Simulation summary

With PET-OMat-S (machine-learned potential), we obtain for α-cristobalite SiO2 (P41212) (at 3 GPa) (remark: without LO-TO splitting) an ω_max(Γ) of 1142 cm⁻¹. In the lab, SiO2 (P41212) at ambient pressure shows a highest zone-centre phonon of 1196 cm⁻¹ (powder, infrared spectroscopy).
With r2SCAN+D3(BJ), we obtain for NbNBr (Pmn2₁) (+1.5% [100] uniaxial strain) an atomic volume of 21 Å³/atom.